Simulation summary

delafossite LaCuO2 [R-3m], +3% biaxial strain in the (11-20) plane; PBEsol; volume 18 Å³/atom; vs experimental value: unstrained LaCuO2 (R-3m): volume 18.10 Å³/atom (diffraction)
Ba6MgPbO2 [Fm-3m]; PBEsol; volume 32 Å³/atom
PdTa$_4$ [I4/m, No. 87]; PET-OMat-S (machine-learned potential); volume 18 Å³/atom
Cd$_3$Hg$_2$Te$_5$ [R3m, No. 160]; r2SCAN; volume 35 Å³/atom
TlIBr6 [R-3m]; mBEEF; volume 41 Å³/atom
Au5In2Sn2 [P-3m1], at 1 GPa; PBEsol; volume 21 Å³/atom
K$_2$SSe$_3$SrZn$_2$ [P$\bar{1}$, No. 2]; PBEsol (remark: doubtful: it relaxed to a cell whose proportions differ from the given one's by over 8%); volume 27 Å³/atom
Fe$_4$NbTa [P$\bar{3}$m1, No. 164]; PBEsol (remark: doubtful); volume 12 Å³/atom
O$_4$WY [Cmmm, No. 65]; PBEsol; volume 13 Å³/atom
Cs$_3$O$_4$Ta [Imm2, No. 44]; PET-MAD-S 1.6+D3(BJ) (machine-learned potential); volume 25 Å³/atom
Mg2HfZrIr2Ga2 [P-4m2]; PBEsol; volume 17 Å³/atom
CuPd$_2$Zr [I4/mmm, No. 139]; SevenNet-l3i5 (machine-learned potential); volume 16 Å³/atom
Rh$_3$SbZn$_2$ [P$\bar{3}$m1, No. 164], uniaxially strained by -1.6% along [11$\bar{2}$0]; LDA; volume 14 Å³/atom
LiO$_6$OsSc$_2$ [P2$_1$/c, No. 14], +1% isotropic strain within the (001) plane; r2SCAN; volume 11 Å³/atom
O$_3$PbRu [Pnma, No. 62], 6 GPa; PET-OMat-S (machine-learned potential) (remark: doubtful); volume 12 Å³/atom
C$_{12}$Cl$_8$N$_4$S$_2$ [C2/m, No. 12], 3 GPa; PET-OMAD-S+D3(BJ) (machine-learned potential); volume 14 Å³/atom
L12 GePt$_3$ [Pm$\bar{3}$m, No. 221]; SevenNet-l3i5 (machine-learned potential); volume 16 Å³/atom
LuNaTe$_2$ [P3m1, No. 156], ordered P3m1 structure with 38% unlike-atom pairs; r2SCAN; volume 31 Å³/atom
HfIr$_6$Sn [P4/mmm, No. 123]; PBEsol; volume 15 Å³/atom
BaIrP$_2$Rh [I$\bar{4}$m2, No. 119]; optB88-vdW; volume 20 Å³/atom
Ge$_2$MnNiSr [C2, No. 5]; r2SCAN+rVV10; volume 19 Å³/atom
c-boron nitride; PBEsol; volume 6 Å³/atom; vs experimental value: volume 5.91 Å³/atom (diffraction)
As$_5$BGa$_2$In$_2$ [R3m, No. 160], -4.5% isotropic strain within the (0001) plane; GFN1-xTB (tight binding); volume 21 Å³/atom
Mn$_3$N [P6$_3$22, No. 182]; MACE-MPA-0 (machine-learned potential); volume 10 Å³/atom